Calculated properties

With MACE-MPA-0 (machine-learned potential), we obtain for TaVN2 [Amm2] a bulk elastic modulus of 298 GPa.
Calculations on ordered Ge0.2Si0.8C [R3m] with PET-OMat-S (machine-learned potential) yield a bulk elastic modulus of 200 GPa.
Calculations on CuAlO2 [P3m1] with SevenNet-0 (machine-learned potential) yield a bulk elastic modulus of 118 GPa. Experimentally, CuAlO2 (R-3m) has a bulk modulus of 200 GPa (high-pressure X-ray diffraction).
With MACE-MPA-0 (machine-learned potential), we obtain for MnCo2B [Pnma] a bulk elastic modulus of 179 GPa.